Calculated properties

PET-OMat-S (machine-learned potential) run on KS (P-62m, no. 189) finished: enthalpy of formation = -1.0 eV per atom [lab value: formation enthalpy = -432 kJ/mol for K2S2 (powder, 298.15 K, National Bureau of Standards selected value from evaluated thermochemical measurements)]
LAK run on cubic CaZrO3 (Pm-3m) finished: enthalpy of formation = -3.5 eV per atom [lab value: CaZrO3 (Pnma): formation enthalpy = -1776 kJ/mol (powder, 298.15 K, hydrofluoric acid solution calorimetry)]
SCAN run on RuGe (F-43m, no. 216) finished: computed lowest direct band-gap energy E_dir = 0.285 eV [lab value: RuGe (B20 cubic, P213): band gap = 0.15 eV (ceramic, electrical resistivity)]
LDA run on CuBiSeO (P4/nmm, no. 129), -3% biaxial strain parallel to (110), zero out-of-plane strain finished: electron effective mass m* = 0.19 m0
EAM (force field) run on Ru, under +3.38% shear between [0001] and [1-100] (remark: without LO-TO splitting) finished: highest optical phonon frequency at Γ = 316 1/cm
PET-OMAD-S (machine-learned potential) run on Sn2InAu (P4mm, no. 99), +1.5% isotropic strain within the (001) plane finished: average volume per atom = 23 Å³ per atom
PBEsol run on anosovite-type Ta3N5 finished: mh* (harmonic average over directions) = 0.522 m0
r²SCAN run on Hf3N2O3 (Cmcm), +2.25% uniaxial strain along [001] (remark: doubtful) finished: strain energy per atom = 5.739 meV/atom